Formula  Symmetry  Case  Method  Remark  Result  expt.
orthorhombic Ta5Rh  Cmmm, #65  (010) surface, film 13.6 angstroms in thickness  HSE  -  density of states within about 0.2 eV of the Fermi level 0.696 states/eV per atom  -
hexagonal SnGe5  P6_3mc, #186  neutral interstitial Li atom, 48-atom simulation cell, Ge-rich chemical potentials  HSE  doubtful: it includes the strain energy of another functional's geometry  formation energy -0.02 eV  -
orthorhombic Ta13W3  Amm2, #38  neutral interstitial H atom, 32-atom simulation cell, W-rich chemical potentials  mBEEF  doubtful: it includes the strain energy of another functional's geometry  formation energy -0.41 eV  -
monoclinic Zr4GaGe7  C2, #5  substitutional Pb on the Ga site, sublattice concentration 1/4  r²SCAN  -  density of states within about 0.4 eV of the Fermi level 0.223 states/eV per atom  -
orthorhombic copper germanate  -  -  PBEsol+SOC  -  density of states within about 0.4 eV of the Fermi level 0.200 states/eV per atom; largest spin moment on one atom 0.608 μB; largest orbital moment on one atom, in size 0.039 μB  -
hexagonal RuPb8  P-62m, #189  -  r²SCAN  -  volume 28.6 Å³ per atom  -
Sc5Si2Te  Fmmm  I substituting for Te, 1 in 4  DFT-LDA  -  density of states within about 0.4 eV of the Fermi level 1.251 states/eV per atom  -
orthorhombic TaNbWSi6  Fmm2, #42  -  PBEsol+DMFT  -  largest lasting moment of a d shell in the paramagnet 0.071 μB; largest instantaneous moment of a d shell 1.710 μB; mass enhancement of the quasiparticles 1.023  -
tetragonal Ti2Ag3AuGa2  P4mm, #99  -  r²SCAN  -  density 9.271 g/cm³; mean distance to the nearest neighbour 2.801 Å; lattice constant a 4.211 Å; lattice constant c 7.633 Å; mean distance from Au to its 12 nearest neighbours 2.879 Å; mean distance from Ag to its 12 nearest neighbours 2.890 Å  -
rhombohedral Ba2PtGa  R3m, #160  (11-20) surface, film 4.5 angstroms in thickness  HISS  -  work function 2.40 eV  -
MgCrO3  R-3  -  GGA-PBEsol  -  lowest optical phonon at the zone centre (negative if imaginary) 208.5 cm⁻¹  -
trigonal Pb2Sn4S3Se3  P-3m1, #164  (10-10) surface, film 3.6 angstroms in thickness  r²SCAN+rVV10  -  ionization potential 4.86 eV  -
orthorhombic Ba3In2Ge2  Immm, #71  -  MS-B86bl  doubtful: it includes the strain energy of another functional's geometry  formation energy -0.55 eV per atom  -
orthorhombic Ca2Ir3NiGe4  C222, #21  substitutional Sn on the Ge site (site 1 of 3), sublattice concentration 1/12  AM05  -  density of states within about 0.4 eV of the Fermi level 0.556 states/eV per atom  -
monoclinic Cu2I3  Cc, #9  substitutional Hg on the Cu site (site 2 of 2), sublattice concentration 1/12  GFN1-xTB (tight binding)  -  density of states within about 0.4 eV of the Fermi level 1.736 states/eV per atom  -
rhombohedral BaZrP2  R-3m, #166  (11-20) surface, film 3.9 angstroms in thickness  HSE  -  calculated smallest direct gap 1.737 eV  -
BaCu2Al  -  (10-10) surface slab, ~7 Å thick, indexed on the ordered crystal's axes, outermost Cu replaced by Co  r²SCAN  -  work function 2.88 eV  -
tetragonal Ge4Si  I4_1/amd, #141  (001) surface, 14.0 Å slab, dangling bonds saturated with H  HISS  -  ionization potential 5.14 eV  -
perovskite YGaO3  Pnma, #62  (001) surface, film 7.9 angstroms in thickness  HSE03+SOC  -  calculated smallest direct gap 4.116 eV  -
triclinic In3Al4As4Sb3  P1, #1  neutral As monovacancy (site 3 of 4), 42-atom supercell, elemental reference states  vdW-DF3-opt1  doubtful: it includes the strain energy of another functional's geometry  formation energy 2.33 eV  -
tetragonal Sr4Mg3Al  P4/mmm, #123  neutral Sr-on-Mg antisite defect (8-fold site), periodic cell with 32 atoms  HSEsol  -  density of states within about 0.4 eV of the Fermi level 0.674 states/eV per atom  -
YPtAg  -  (010) surface slab, ~14 Å thick, indexed on the ordered crystal's axes, outermost Y replaced by Lu  HSE  -  density of states within about 0.2 eV of the Fermi level 0.339 states/eV per atom  -
monoclinic BiSbOS2  Cm, #8  -  vdW-DF3-opt1  doubtful: it includes the strain energy of another functional's geometry  energy of mixing from Bi2OS2 and Sb2OS2 in the C2/m structure -3.978 meV/atom  -
vacancy-ordered double perovskite rubidium hexaiodotellurate  P4/mnc, #128  neutral Rb monovacancy, periodic cell with 36 atoms  HSE  -  calculated widest gap near the Fermi level 2.070 eV; calculated gap between filled and empty levels 0.000 eV  undoped Rb2TeI6 (P4/mnc): optical gap = 1.46 eV (300 K, diffuse reflectance)